DFT results

VRb₂OF₅ [I4mm]
functional: r2SCAN meta-GGA
bulk modulus B: 20 GPa

BaNi2P4 [Immm]
functional: r2SCAN meta-GGA
bulk modulus B: 107 GPa

GaInZnTe₂S₂ [C2]
functional: r²SCAN+rVV10
bulk modulus B: 40 GPa

Zn₄CsAs₃ [P4/mmm]
functional: r2SCAN meta-GGA
bulk modulus B: 38 GPa

Sr2Au3In2 [Cmcm]
functional: r2SCAN meta-GGA
bulk modulus B: 62 GPa

Nb₂BN [Cmcm]
functional: r2SCAN meta-GGA
bulk modulus B: 299 GPa

AgFeSc₂C [P4/mmm]
functional: r2SCAN meta-GGA
bulk modulus B: 118 GPa

CsV₃O₁₂Se₂ [P6₃]
functional: r2SCAN meta-GGA
bulk modulus B: 40 GPa

Y5PdAl4 [P4/mmm]
functional: r2SCAN meta-GGA
bulk modulus B: 71 GPa

GaCu₂RuSc₄ [R3̄m]
functional: r2SCAN meta-GGA
bulk modulus B: 105 GPa

Sc₂Ag₂GeO₆ [C2/m]
functional: r2SCAN meta-GGA
bulk modulus B: 102 GPa

PtSc₂Si [P2₁/m]
functional: r2SCAN meta-GGA
bulk modulus B: 113 GPa

Ga₂FeNb₆ [P6̄2m]
functional: r2SCAN meta-GGA
bulk modulus B: 172 GPa

Cu3Zn2Al [Cmmm]
functional: r2SCAN meta-GGA
bulk modulus B: 136 GPa

Cs₃OCl [Pnma]
functional: r²SCAN+rVV10
bulk modulus B: 19 GPa

C₄H₁₂N₄O₆ [C2/c]
functional: r²SCAN+rVV10
bulk modulus B: 18 GPa

AuSrBaGe₂Si [Fmmm]
functional: r2SCAN meta-GGA
bulk modulus B: 59 GPa

TiAgB [P-3m1]
functional: r2SCAN meta-GGA
bulk modulus B: 139 GPa

V₄C₃ [Cmmm]
functional: r2SCAN meta-GGA
bulk modulus B: 257 GPa

CaSnO3 [R-3]
functional: r2SCAN meta-GGA
bulk modulus B: 138 GPa
observed: CaSnO3 (Pnma): bulk modulus = 166 GPa (powder, ultrasonic interferometry)

Rh₆MoW [P6̄m2]
functional: r2SCAN meta-GGA
bulk modulus B: 305 GPa

Al₃Nb₅B [P6₃/mcm]
functional: r2SCAN meta-GGA
bulk modulus B: 171 GPa

RbAg2FeV2O8 [P-3]
functional: r²SCAN+U
bulk modulus B: 96 GPa

BiBa₃Sb [P2₁/c]
functional: r²SCAN+rVV10
bulk modulus B: 23 GPa